In the lab, CdS (F-43m) shows a volume of 24.81 Å³/atom (diffraction). rock salt cadmium sulphide in Fm-3m was studied in HSE06+D3, where its volume equals 19.4 Å³ per atom.
Within r2SCAN, BeRh2SiO6 in P-6m2 is found to have a volume of 9.4 Å³ per atom.
Within r2SCAN, the calcium praseodymium cobalt oxide CaPrCo2O6 in R32 is found to have a volume of 10.7 Å³ per atom.
Within r2SCAN+rVV10, the mercury cadmium bromide HgCd2Br6 in C222 is found to have a volume of 32.8 Å³ per atom.
Within r2SCAN, K4TaSe4F in P-43m is found to have a volume of 32.9 Å³ per atom.
Zn2VPO6 in R3 was studied in r2SCAN+U, where its volume equals 9.1 Å³ per atom.
Within r2SCAN, PdGeS in Pca2_1 is found to have a volume of 17.3 Å³ per atom.
Within r2SCAN, ZrBe2H2 in P6/mmm is found to have a volume of 8.3 Å³ per atom.
the Yb-Au-Tl compound YbAuTl in P-62m was studied in r2SCAN, where its volume equals 23.8 Å³ per atom.
As measured, CaTiN2 (Pmmn) has a volume of 13.41 Å³/atom (293 K, diffraction). Within r2SCAN+rVV10, the calcium titanium nitride CaTiN2 in P4/nmm is found to have a volume of 13.3 Å³ per atom.
Within r2SCAN, the Ti-Nb-Mo compound TiNbMo in I4mm is found to have a volume of 16.7 Å³ per atom.
Within r2SCAN, the Ti-Ru compound TiRu3 in Pm-3m is found to have a volume of 14.0 Å³ per atom.
Within r2SCAN+rVV10, the rubidium copper rhodium fluoride Rb2CuRhF6 in Fm-3m is found to have a volume of 14.1 Å³ per atom.
Within rev-vdW-DF2, sodium bismuth fluoride in P3 is found to have a volume of 13.4 Å³ per atom.
RbMoB3O8 in P1 was studied in r2SCAN, where its volume equals 15.3 Å³ per atom.
Lu3Mg2Ge3 in P63/mcm was studied in r2SCAN, where its volume equals 21.5 Å³ per atom.